Calculated properties

Compound	Space group	Case	experimental value	Functional	Calculated minimum direct band gap [eV]
Sb4SeTe5	C2/m	2D sheet, 2-layer slab	-	HSEsol	0.649
GaAlO3	Cc	-	GaAlO3 (alloy, R-3c): band gap = 6.45 eV (film, XPS energy-loss onset)	HSE06@PBE	5.229
HfZrC2	R-3m	(10-10) face, 3.8 Å thick film	-	PBE	0.504
AlGa2N3	P-3m1	-	AlGa2N3 (alloy, P63mc): band gap = 4.09 eV (film, photoluminescence peak)	HSEsol	3.718